Computed values

r²SCAN+rVV10 gives CsK2InCl6 (space group R3) a ΔE_hull of 67 meV/atom, a crystal binding energy relative to isolated atoms of 3.28 eV/atom and a mass density of 2.67 g cm⁻³.
r²SCAN+rVV10 gives C24H20N2O10 (space group P1) an effective hole mass along a direction 2° from the a axis of 8.2 m_0.
hybrid DFT (HSE06) gives C38H36 (space group P-1) a calculated smallest valence-to-conduction band separation at the same k-point of 1.89 eV and a calculated E_g^SOC of 1.70 eV.
r²SCAN+rVV10 predicts that Ba2SnBr (space group C2/m) has an interband ε_2 at 3 eV of 6.9 and an interband ε_2 at 5 eV of 3.6.
hybrid DFT (HSE06) predicts that Na2HfCl6 (space group R-3) has a calculated smallest valence-to-conduction band separation at the same k-point of 5.58 eV, a calculated E_g^SOC of 5.45 eV and a calculated smallest same-k valence-to-conduction gap with SOC of 5.51 eV.
DFT (r2SCAN) gives TaPtCu (space group Imm2) a plasma frequency ω_p of 5.35 eV, a square root of the mean-square Fermi velocity of 6.33 ×10⁵ m/s, a ρ_0λ product of 11.3 ×10⁻¹⁶ Ω m², a ħω_p,min of 3.29 eV, a maximum plasma frequency of 6.82 eV and a best-axis ρλ of 7.35 ×10⁻¹⁶ Ω m².
DFT (r2SCAN) predicts that Mg14NiZn (space group Amm2) has an interband ε_2 at 3 eV of 3.8 and an interband ε_2 at 5 eV of 0.87.
DFT (r2SCAN) predicts that CaMg6Si2 (space group P4/mmm) has a Ca 3d partial density of states at the Fermi level per eV per Ca atom of 0.32 and a Si 3p partial density of states at the Fermi level per eV per Si atom of 0.39.
DFT (r2SCAN) gives HoCo4B4 (space group P42/nmc) a modulus of elasticity in shear of 118 GPa, a modulus of elasticity in tension of 303 GPa, a Poisson coefficient of 0.29, a mass density of 8.60 g cm⁻³, a bulk modulus under hydrostatic loading of 239 GPa and an A_U of 0.79.
DFT (r2SCAN) gives LiTlPtF6 (space group P-31c) a CBM effective mass of 6.00 m_0.
r²SCAN+rVV10 predicts that Li3TeI (space group P21/m) has a Te 5s PDOS per atom integrated over occupied states of 1.8, a band center ε_5s − E_VBM of occupied Te states of -9.65 eV, a Te 5p PDOS per atom integrated over occupied states of 5.4, a band center ε_5p − E_VBM of occupied Te states of -1.13 eV, an I 5p PDOS per atom integrated over occupied states of 5.6 and a band center ε_5p − E_VBM of occupied I states of -2.62 eV.
DFT (r2SCAN) gives SrMg4Al (space group Pmma) a plasma frequency ω_p of 3.56 eV, a square root of the mean-square Fermi velocity of 6.11 ×10⁵ m/s, a ρ_0λ product of 25.2 ×10⁻¹⁶ Ω m², a ħω_p,min of 2.75 eV, a maximum plasma frequency of 4.07 eV and a best-axis ρλ of 19.6 ×10⁻¹⁶ Ω m².
hybrid DFT (HSE06) predicts that alpha-Li3BO3 has a calculated smallest valence-to-conduction band separation at the same k-point of 7.27 eV and a calculated E_g^SOC of 7.27 eV.
r²SCAN+U predicts that Ca2InMoO6 (space group P21/c) has a V_zz at the Ca nucleus of -2.88 ×10²¹ V/m², an EFG asymmetry parameter η at the Ca site of 0.67, a magnitude of e²qQ/h at the Ca site of 2.84 MHz, a highest NQR transition frequency for Ca of 0.581 MHz, a V_zz at the In nucleus of 7.61 ×10²¹ V/m² and an EFG asymmetry parameter η at the In site of 0.40.
DFT (r2SCAN) gives Sr2ScHfO6 (space group C2/m) a calculated E_g^SOC of 0.00 eV.
r²SCAN+rVV10 predicts that Cm2SiCl2 (space group P-3m1) has a splitting between the top valence band and the next same-spin band of 0.00 eV.
r²SCAN+U gives BeMnSi2O6 (space group C2/c) an effective mass of electrons along the crystallographic b axis of 0.50 m_0, an electron mass 5° off the ab-plane normal of 0.52 m_0 and an electron mass 5° off the a-axis of 0.56 m_0.
r²SCAN+U predicts that helvine (Be3Mn4Si3O12S) has an electron DOS effective mass of 0.47 m_0, a conduction band effective density of states N_c at 300 K of 8e+18 per cm³, a splitting between the lowest CB and the next like-spin CB of 0.93 eV, a hole mass of 12 m_0, a m*_DOS,h of 13 m_0 and a VB effective density of states at 300 K of 1.2e+21 per cm³.
r²SCAN+rVV10 predicts that Rb3Li2PbCl9 (space group P-3m1) has a formation energy per atom of -1.8 eV/atom.
r²SCAN+U+rVV10 shifted to the HSE06 gap gives Ta2VF12 (space group P-1) a static index of refraction (electronic only) of 1.61, a high-frequency relative permittivity of 2.59, a n at 589 nm of 1.65, a long-wavelength Δn of 0.022, a birefringence at 589 nm of 0.041 and an Abbe number of 12.
hybrid DFT (HSE06) gives Ba2ErBiO6 (space group C2/m) (remark: 4f levels left out) a calculated smallest valence-to-conduction band separation at the same k-point of 3.69 eV, a calculated E_g^SOC of 3.68 eV and a calculated smallest same-k valence-to-conduction gap with SOC of 3.71 eV.
DFT (r2SCAN) predicts that Hf3Ti2In (space group Cmmm) has a Hf 5d partial density of states at the Fermi level per eV per Hf atom of 0.68, a Ti 3d partial density of states at the Fermi level per eV per Ti atom of 0.63, an In 5s partial density of states at the Fermi level per eV per In atom of 0.012 and an In 5p partial density of states at the Fermi level per eV per In atom of 0.27.
DFT (r2SCAN) predicts that C16 CuAl2 (remark: metallic, and in good metals electrons carry most of the heat) has a Wiedemann–Franz electronic thermal conductivity at 300 K of 130 W/mK, a bulk modulus divided by modulus of rigidity of 2.62, a longitudinal wave velocity of 6.19 km s⁻¹, a transverse wave speed c_T of 3.11 km s⁻¹, a Debye-averaged speed of sound of 3.49 km s⁻¹, a θ_Debye of 427 K and a minimum lattice thermal conductivity of 1.2 W/mK. As measured, it has a Debye temperature of 402 K (single crystal, from elastic constants, pulse-echo-overlap elastic constants at 4.2 K).
r²SCAN+rVV10 gives C15H11IO2S (space group P-1) a mean atoms-in-molecules (AIM) charge on C of 0.01 e, a mean atoms-in-molecules (AIM) charge on H of 0.07 e, a mean atoms-in-molecules (AIM) charge on O of -1.24 e, a mean atoms-in-molecules (AIM) charge on S of 1.38 e and a mean atoms-in-molecules (AIM) charge on I of 0.14 e.
DFT (r2SCAN) gives Rh4CuGa5 (space group P4/mmm) a Ga 4p PDOS per atom integrated over occupied states of 2.1 and a mean energy of the filled gallium 4p states measured from the Fermi level of -4.84 eV.
DFT (r2SCAN) gives Y12Cu5In (space group Immm) a spectral reflectance R(λ) at 450 nm of 50 %, a spectral reflectance R(λ) at 550 nm of 52 %, a spectral reflectance R(λ) at 633 nm of 59 % and a spectral reflectance R(λ) at 650 nm of 60 %.
DFT (r2SCAN) gives Sc6PtAs2S3 (space group C2/m) a worst-axis resistivity scaling figure of merit ρ_0 × λ of 38.8 ×10⁻¹⁶ Ω m².
DFT (r2SCAN) predicts that Nb2Ni12P7 (space group P-6) has a N(E_F) of 0.24 per eV per atom.
DFT (r2SCAN) predicts that ZrIrCu4 (space group F-43m) has a modulus of elasticity in shear of 73.6 GPa, a modulus of elasticity in tension of 196 GPa, a Poisson coefficient of 0.33, a mass density of 11.3 g cm⁻³, a bulk modulus under hydrostatic loading of 194 GPa and an A_U of 0.06.
hybrid DFT (HSE06) gives CrF3·9H2O (space group R3) a calculated smallest valence-to-conduction band separation at the same k-point of 6.06 eV.
DFT (r2SCAN) predicts that MgSnP2O7 (space group P21/c) has an electron DOS effective mass of 2.5 m_0, a conduction band effective density of states N_c at 300 K of 1e+20 per cm³, a gap to the next-higher conduction band of 0.11 eV, a hole mass of 5.3 m_0, a m*_DOS,h of 6.9 m_0 and a VB effective density of states at 300 K of 4.5e+20 per cm³.
DFT (r2SCAN) predicts that TaIrAu (space group Imm2) has an interband ε_2 at 3 eV of 27 and an interband ε_2 at 5 eV of 14.